Calculated properties

rutile SnO2 (space group P42/mnm), -0.75% biaxial strain in the (110) plane; r2SCAN; mean atomic volume 12.0 Å³ per atom; vs measured: unstrained SnO2 (P42/mnm): volume 11.92 Å³/atom (diffraction)
trigonal Mg₃Sb₂ (space group P-3m1); PBE; elastic stiffness c33 77.82 GPa; elastic stiffness c44 14.19 GPa; ν_VRH 0.327; speed of sound (longitudinal, polycrystalline) 4.049 km/s; v_t (polycrystal) 2.054 km/s; θ_D from the mean sound velocity 228.6 K; vs measured: longitudinal speed of sound 3.79 km/s, transverse speed of sound 1.984 km/s (polycrystal, resonant ultrasound spectroscopy), Debye temperature 241 K (single crystal, calorimetric, T^3 term of low-temperature heat capacity)